PBEsol+DMFT at 600 K with a fixed double counting predicts that Co3Ni [Pnma] (double counting: fixed, kelvin: 600) has a magnetic ions' share of the states at the poorer edge of the gap by DMFT, taken as 0 if there is no gap or a wide band sets it of 0.0 %. r²SCAN+U gives cubic cesium cobalt molybdenum chloride CsCoMoCl6 [No. 216] a density of 3.38 g/cm³ and an energy above competing phases of 149 meV/atom. r²SCAN predicts that tetragonal manganese technetium fluoride MnTcF6 [No. 102] has a net magnetic moment of 0.0 μB/atom. r²SCAN+rVV10 gives orthorhombic cesium niobium sulfide CsNbS3 [No. 36] a density of 3.86 g/cm³, an energy above competing phases of -3 meV/atom and a cohesive energy of 4.69 eV/atom. r²SCAN+U predicts that triclinic Cs3NiO2(O2)2 [No. 2] has a largest atomic moment of 0.78 μB, a magnetisation of 0.00 T and a lead of parallel spins over the best other order of -1 meV per magnetic atom. r²SCAN+D4 predicts that triclinic NSF [No. 1] has a calculated least direct gap of 2.67 eV. r²SCAN+rVV10 predicts that trigonal iron zirconium iodide FeZrI [No. 164] (remark: the magnetic order is undecided) has a net magnetic moment of 0.3 μB/atom. r²SCAN predicts that tetragonal calcium iron palladium oxide CaFe2PdO5 [No. 127] has a net magnetic moment of 0.0 μB/atom. r²SCAN gives monoclinic Li4Sr3Si2N6 [No. 12] a net magnetic moment of 0.0 μB/atom. r²SCAN gives cubic potassium thallium bismuth fluoride KTl2BiF6 [No. 225] a density of 6.08 g/cm³ and a cohesive energy of 3.58 eV/atom. r²SCAN predicts that hexagonal intermetallic Y3Au2HgIn3 [No. 189] has a calculated band gap of 0.0 eV. r²SCANh gives MnFeNbO6 [R3] a calculated least direct gap of 3.08 eV and a density of 4.94 g/cm³. PBEsol gives rhombohedral europium(II) carbonate [No. 160] an energy to lift an f electron into the empty bands, in the Hubbard-I limit of 2.7 eV. r²SCAN+D3 gives orthorhombic yttrium oxybromide [No. 59] a volume of 24 Å³/atom. HSE06 gives CsVBr3 [P63/mmc] a largest atomic moment of 2.56 μB, a magnetisation of 0.00 T and a lead of parallel spins over the best other order of -82 meV per magnetic atom. When it is measured, the ordered moment is 1.87 μB (CsNiCl3 type, for V, neutron diffraction). r²SCAN+U predicts that monoclinic lithium nickel fluoride LiNiF4 [No. 14] (element: Li) has a mean binding energy of the Li of 6.99 eV per atom, a mean voltage for removing all the Li of 6.99 V, a swelling with the Li, against the emptied crystal of 4.7 %, an energy above rivals with all the Li removed of 69 meV per atom and a mean voltage of taking out all its Li of 6.99 V. HSE06 gives Cs2GeBr2Cl2 [I4/mmm] a calculated band gap of 1.8 eV. r²SCAN+rVV10 predicts that trigonal FeIn2O5H [No. 164] has a largest atomic moment of 3.67 μB, a magnetisation of 0.00 T and a lead of parallel spins over the best other order of -283 meV per magnetic atom. PBE predicts that orthorhombic intermetallic LuCu3 [No. 63] (spin-restricted) has a density of 9.60 g/cm³, a cohesive energy of 3.90 eV/atom and a states at Fermi level of 0.48 per eV per atom. r²SCAN+rVV10 predicts that hexagonal barium nickel antimonide BaNiSb [No. 187] has a volume of 28 Å³/atom. HSE06 gives monoclinic PtBrCl [No. 8] a calculated least direct gap of 2.62 eV. r²SCANh predicts that trigonal La2NH3 [No. 164] has a calculated band gap of 1.4 eV. r²SCAN+U predicts that tetragonal rubidium iron palladium fluoride RbFePdF6 [No. 131] has a formation energy of -2.3 eV/atom. PBE gives tetragonal Co5Si2B [No. 140] a largest atomic moment of 1.13 μB, a magnetisation of 0.52 T, a size of the spin polarisation at Fermi level of 56 % and a lead of parallel spins over the best other order of 9 meV per magnetic atom. r²SCAN predicts that MgMnO3 [R-3] has a largest atomic moment of 2.50 μB, a magnetisation of 0.00 T and a lead of parallel spins over the best other order of -2 meV per magnetic atom. Experimentally, it has an ordered moment of 2.527 μB (for Mn, 3 K, powder neutron diffraction). r²SCAN predicts that monoclinic Os2SbS3 [No. 12] has a bulk modulus of 153 GPa. r²SCAN+rVV10 predicts that trigonal Y2CBr2 [No. 164] has a net magnetic moment of 0.0 μB/atom. r²SCAN predicts that trigonal thallium chromium fluoride Tl2CrF6 [No. 164] has a volume of 16 Å³/atom. r²SCAN+U predicts that quadruple perovskite LaMn3Cr4O12 has a density of 5.75 g/cm³ and an energy above competing phases of -13 meV/atom. r²SCAN+U predicts that triclinic LiGe2VO6 [No. 2] has a net magnetic moment of 0.0 μB/atom. G0W0 from r²SCAN predicts that trigonal calcium palladium bromide Ca3PdBr4 [No. 164] (start: r²SCAN) has a least direct gap by G0W0 from r2SCAN of 1.79 eV and an excess of the least direct gap over the band gap by G0W0 from r2SCAN of 0.01 eV. r²SCAN+U predicts that orthorhombic lithium manganese vanadium oxide LiMnVO4 [No. 24] has a density of 3.38 g/cm³ and an energy above competing phases of 34 meV/atom.